{"formula": "Cu11Al", "sg": "P-62m", "case": "(10-10) surface, 7.6 Å film", "xc": "DFT-PBEsol", "remark": "doubtful", "density of states within about 0.2 eV of the Fermi level [states/eV per atom]": 0.402}
{"formula": "Sc2C", "sg": "P-3m1, trigonal", "case": "Ag dopant on a Sc site, 5.56% Ag doping", "xc": "hybrid DFT (HSE06)", "density of states within about 0.4 eV of the Fermi level [states/eV per atom]": 0.445}
{"formula": "NaAlAsO4F", "sg": "C2/c", "case": "(010) surface, 8.5 Å film", "xc": "hybrid DFT (HSE06)", "theoretical smallest direct gap [eV]": 1.623}
{"formula": "In4AlSb5", "sg": "I-4m2", "xc": "DFT-PBEsol", "theoretical gap between filled and empty levels [eV]": 0.000}
{"formula": "Nb12PtSn3", "sg": "Pmmm", "case": "neutral Sn vacancy (site 1 of 2), 32-atom cell", "xc": "DFT (r2SCAN)", "density of states within about 0.4 eV of the Fermi level [states/eV per atom]": 1.058}
{"formula": "Zr2VTe6", "sg": "C2/m, monoclinic", "case": "sheet, 2-layer", "xc": "r²SCAN+D3(BJ)", "cleavage energy [J/m2]": 0.42}
{"formula": "FeAs4", "sg": "C2/m", "case": "(001) surface, 9.3 Å film", "xc": "HSE12s", "remark": "doubtful: it includes the strain energy of another functional's geometry", "surface energy [J/m2]": 1.86}
{"formula": "HfNi4P2", "sg": "P42/mnm", "case": "(001) surface, 7.1 Å film", "xc": "DFT-PBEsol", "density of states within about 0.2 eV of the Fermi level [states/eV per atom]": 0.707}
{"formula": "SrIrGe3(1 0 0) surface", "sg": "I4mm, tetragonal", "case": "thickness t = 11.1 Å", "xc": "DFT (r2SCAN)", "mean distance to the nearest neighbour [Å]": 2.600, "distance between the film's outermost nuclei [Å]": 9.193, "shortest distance between two atoms [Å]": 2.403}
{"formula": "GeS2(0 1 0) surface", "sg": "Fdd2, orthorhombic", "case": "thickness t = 20.7 Å", "xc": "HISS", "ionization energy [eV]": 7.42}
{"formula": "CaLaFe2O6", "sg": "R32, rhombohedral", "xc": "r²SCAN+rVV10", "density of states within about 0.4 eV of the Fermi level [states/eV per atom]": 0.225, "spin polarisation near the Fermi level [%]": -2.14, "largest spin moment on one atom [μB]": 3.602}
{"formula": "CaY2ZrAs4", "sg": "P2/m, monoclinic", "case": "neutral Ca vacancy defect, 32-atom supercell", "xc": "DFT (r2SCAN)", "density of states within about 0.4 eV of the Fermi level [states/eV per atom]": 0.275}
{"formula": "TiSi3TaC5", "sg": "P3m1, trigonal", "case": "neutral C vacancy defect (site 1 of 5), 40-atom host supercell, chemical potentials taken from the elemental phases", "xc": "hybrid DFT (HSE06)", "remark": "doubtful: it includes the strain energy of another functional's geometry", "defect formation energy [eV]": 1.14}
{"formula": "Ca4BiTe2Br", "sg": "Cccm", "xc": "WC", "theoretical band gap [eV]": 0.32}
{"formula": "Sc4Zn", "sg": "I4/mmm", "case": "(101) surface, 12.7 Å film", "xc": "HSE12", "work function [eV]": 3.04}
{"formula": "BeCu2I4", "sg": "I-42m", "case": "(101) surface, 5.3 Å film", "xc": "DFT (r2SCAN)", "ionization energy [eV]": 5.45}
{"formula": "CaZnGa3", "sg": "I-4m2, tetragonal", "xc": "BEEF-vdW", "density of states within about 0.4 eV of the Fermi level [states/eV per atom]": 0.231}
{"formula": "SrRhBi", "sg": "P21/m", "case": "(010) surface, 9.0 Å film", "xc": "optB88-vdW", "theoretical band gap [eV]": 0.00}
{"formula": "WC-type NbN", "xc": "SevenNet-0 (machine-learned potential)", "shear modulus (Hill average) [GPa]": 152.4, "Young's modulus (Hill average) [GPa]": 393.9, "elastic constant C11 [GPa]": 472.8, "elastic constant C12 [GPa]": 210.8, "elastic constant C13 [GPa]": 196.2, "elastic constant C33 [GPa]": 742.8, "experiment": "NbN (hexagonal epsilon, P63/mmc): shear modulus = 201 GPa (ceramic, 300 K, ultrasonic measurements), Young's modulus = 510 GPa (ceramic, 300 K, ultrasonic measurements)"}
{"formula": "Sc2Ni3SnGe", "sg": "Pm, monoclinic", "xc": "DFT (r2SCAN)", "volume [Å³/atom]": 15.8}
{"formula": "Ti4SiBi2", "case": "(101) film, ca. 9 Å thick, in the ordered crystal's own setting, outermost Ti sites occupied by Hf", "xc": "DFT (r2SCAN)", "work function [eV]": 3.58}
{"formula": "MoIr6Rh", "sg": "P-6m2", "case": "neutral N interstitial, 24-atom cell, from the pure elements", "xc": "PET-OMAD-S (machine-learned potential)", "defect formation energy [eV]": 2.58}
{"formula": "TiRhSi(1 0 0) surface", "sg": "Pnma, orthorhombic", "case": "thickness t = 9.3 Å", "xc": "hybrid DFT (HSE06)", "work function [eV]": 3.34}
{"formula": "HfZr4C2N3", "sg": "I4mm, tetragonal", "case": "Ta dopant on a Zr site (site 3 of 4), 1 out of 20", "xc": "hybrid DFT (HSE06)", "substitution energy [eV]": 0.59}